a fit to the RPA's screening (on r²SCAN's bands) predicts that La2CuInSe5 (space group Pnma) has an inverse range of the screening of 1.26 Å⁻¹. r²SCAN gives the Sr6ScAl(BO3)6 (11-20) surface (space group R-3) a surface energy of 1.1 J/m². QSGW predicts that AgIn2AsTe2 (space group I-4m2) has a least direct gap by QSGW of 0.71 eV. strained cells' levels (r²SCAN, without spin-orbit coupling) gives Cu2CdGeTe2S2 (space group C2) an electrons' deformation potential of 6.0 eV. HSE gives Be4Te3Se (space group I-42m) a theoretical band gap of 2.7 eV. r²SCAN with independent particles and HSE06's gap, at 589 nm gives CsSbS2 (space group P21/c) a birefringence at 589 nm, if that lies below the direct gap of 0.468 and a refractive index at 589 nm, if that lies below the direct gap of 2.61. r²SCAN gives La4P3Se (space group Cmmm) a shear modulus of 46 GPa and a Young's modulus of 115 GPa. HSE gives Cu2CdSnTe2Se2 (space group Fmm2) a theoretical band gap of 0.5 eV. r²SCAN predicts that orthorhombic perovskite LaGaO3 has an energy of formation of -3.0 eV per atom. derived from AMSET without the carriers' screening of phonons (r²SCAN's bands fitted to HSE06's, with spin-orbit coupling), and from the phonons' Boltzmann equation (r²SCAN+rVV10) predicts that CdZnSeS (space group R3m) has a peak figure of merit with holes at 600 K for the lattice scaled from 300 K of 0.126. r²SCAN predicts that the Ta7W5 (110) surface (space group Cmmm) has a surface energy of 3.2 J/m². r²SCAN predicts that zircon-type NdVO4 has a volume of 15 Å³ per atom. In the lab, it shows a volume of 14.39 Å³/atom (diffraction).